Within vdW-DF-cx, the neutral point defect Pd_Sn in Zr-Pd-Sn compound ZrPdSn (P63/mmc, #194) (36-atom cell, chemical potentials of the pure elements) (remark: doubtful: it includes the strain energy of another functional's geometry) is found to have a defect formation energy of 0.1 eV.

Within HSE06, the point defect Mn_In in InGeI3 (Cmcm, #63) (1 in every 6 substituted) is found to have a calculated widest gap near the Fermi level of 1.879 eV, a net spin moment of the cell of 4 μB and a largest spin moment on one atom of 4.616 μB.

Within PBEsol, the neutral point defect Vac_P in MgMnVP2O8F2 (P-1, #2) (30-atom cell, chemical potentials of the pure elements) is found to have a defect formation energy of 6.7 eV.

Within TASK, a slab model of the (110) surface of Ti-Au-Al compound TiAu2Al (with a thickness of about 9 Å) is found to have a net moment of 0.4 μB per atom.

Within HSE06, the point defect N_O in lanthanum tin oxide (LaSnO) (P4/nmm, #129) (1 in every 8 substituted) (remark: doubtful) is found to have a density of states within about 0.4 eV of the Fermi level of 0.249 states/eV per atom.

The (11-20) facet of strontium zinc bismuth hydride (SrZnBiH) (P3m1, #156) (11.2 Å slab) was studied in HSE06, where its surface energy equals 0.5 J/m².

RbKAuP (Amm2) was studied in GW (G0W0@PBEsol), where its calculated widest gap near the Fermi level equals 1.338 eV and its calculated gap between filled and empty levels equals 1.338 eV.

The (11-20) facet of Ti-Ag-Cu compound Ti2AgCu3 (P3m1, #156) (8.1 Å slab) was studied in LDA, where its density of states within about 0.2 eV of the Fermi level equals 0.912 states/eV per atom.

The (010) facet of orthorhombic AgGaS2 (4.0 Å slab) was studied in PET-OMAD-S (machine-learned potential), where its surface energy equals 0.3 J/m².

Within PBEsol, Ta3W3C2N4 (P3m1, #156) is found to have an elastic constant C33 of 891.6 GPa, an elastic constant C44 of 253.9 GPa and a Poisson's ratio (Hill average) of 0.217.

Within HSE06, the point defect Sr_Y in Mg-La-Y compound Mg3La4Y (P4/mmm, #123) (1 in every 4 substituted) is found to have a density of states within about 0.4 eV of the Fermi level of 0.952 states/eV per atom.

the Mg-Pt compound MgPt3 (Pm-3m, #221) was studied in EAM (force field), where its volume equals 16 Å³ per atom. In experiments on MgPt3 (P4/mmm), the volume is 14.00 Å³/atom (diffraction).